First-principles data

Hf3Au (space group Pm-3n) by PET-OMAD-S (machine-learned potential) → volume 19.8 Å³ per atom
SnGe4Pb (space group Imm2), pressurized to 3 GPa by DFT-HSE06 → volume 26.3 Å³ per atom
LiTeO3F (space group C2/m) by HSE06+D3(BJ) → volume 14.1 Å³ per atom
CsTcF6 (space group Fm-3m) by DFT-r2SCAN → volume 29.1 Å³ per atom
WAlO4 (space group Cmmm), -4.5% strain applied along the [001] axis by DFT-HSE06 → volume 9.6 Å³ per atom [observed: unstrained WAlO4 (C2/m): volume 9.78 Å³/atom (diffraction)]
BeZnSTe (space group R3m) by DFT-PBEsol → volume 20.9 Å³ per atom
AuRhTe2 (space group R-3m) by MACE-MPA-0 (machine-learned potential) → volume 27.4 Å³ per atom
ordered AlP0.6As0.4 (space group R3m), +1.2% isotropic strain within the (0001) plane by GFN1-xTB (tight binding) → volume 21.8 Å³ per atom
10H-SiC (space group P3m1), pressurized to 12 GPa by GFN1-xTB (tight binding) → volume 10.7 Å³ per atom [observed: SiC (P3m1) at ambient pressure: volume 10.34 Å³/atom (diffraction)]
NaLiTe (space group P4/nmm) by DFT-PBEsol → volume 24.5 Å³ per atom [observed: NaLiTe (Pnma): volume 25.07 Å³/atom (diffraction)]
cubic MgSiO3 perovskite by SCAN → volume 8.5 Å³ per atom [observed: MgSiO3 (Pbca): volume 10.42 Å³/atom (diffraction)]
luzonite-type In0.75Ga0.25As (space group P-43m) by DFT (LDA) → volume 26.3 Å³ per atom
KInO2 (space group P6_3/mmc) by N12 → volume 14.3 Å³ per atom
BiTaO4 (space group P-1) by DFT-HSE06 → volume 13.7 Å³ per atom [observed: BiTaO4 (Pnna): volume 13.72 Å³/atom (diffraction)]
Zn3Ga (space group P-1) by DFT-HSE06 → volume 16.1 Å³ per atom
β-cristobalite SiO2 (space group I-42d), +1.6% biaxial strain in the (001) plane by DFT-PBEsol → volume 15.6 Å³ per atom [observed: unstrained SiO2 (P3221): volume 12.56 Å³/atom (298 K, diffraction)]
YNi3Cu2 (space group P6/mmm) by DFT-HSE06 → volume 13.9 Å³ per atom
NiPSe3 (space group C2/m), +3.6% isotropic strain within the (001) plane by r2SCAN+rVV10 (remark: not the ground state) → volume 22.8 Å³ per atom
Ga6AlN7 (space group R3m) by DFT-r2SCAN → volume 11.2 Å³ per atom
LaAgPt2Al2 (space group Cccm) by DFT-r2SCAN → volume 18.8 Å³ per atom
WTa2Al (space group P4_2/mmc) by DFT-PBEsol → volume 16.4 Å³ per atom
La2YO3 (space group P-3m1), -1.2% isotropic strain within the (0001) plane by GAM → volume 16.5 Å³ per atom
Ga2Al3As3Sb2 (space group Imm2), -1.5% biaxial strain in the (001) plane by DFT-HSE06 → volume 24.9 Å³ per atom
Rh2CuAl (space group P4/mmm) by DFT (LDA) → volume 12.6 Å³ per atom